With HSE06, we obtain for Mo2NiGa (F-43m) (remark: without LO-TO splitting) a highest-frequency Γ mode without LO–TO splitting of 241 cm⁻¹.
Experiment gives MgS (rock salt, Fm-3m) a static permittivity of 11. With PBEsol, we obtain for zinc-blende magnesium monosulfide a low-frequency dielectric constant of 6.7.
Calculations on LaLuY2O6 (Pm) (uniaxial [100] strain of -0.5%) with PBEsol yield a low-frequency dielectric constant of 20.5.
With PBEsol, we obtain for In4GaP5 (R3m) (remark: without LO-TO splitting) a highest-frequency Γ mode without LO–TO splitting of 357 cm⁻¹.
With r²SCAN+D3(BJ)-ATM, we obtain for BiSb3O8 (C2) a conduction-band effective mass of 0.74 m_0.
With HSE06, we obtain for Hg2Mn2S3Te (Pm) a formation energy per atom of -0.51 eV/atom.
Measurements on unstrained KAuSe2 (P4/mbm) find a volume of 27.16 Å³/atom (diffraction). Calculations on KAuSe2 (P4/mbm) (-3% biaxial strain parallel to (100)) with r2SCAN yield a volume of 27.0 Å³/atom.
Calculations on Mg3CdO4 (Cmmm) with BEEF-vdW yield a conduction-band effective mass of 0.28 m_0.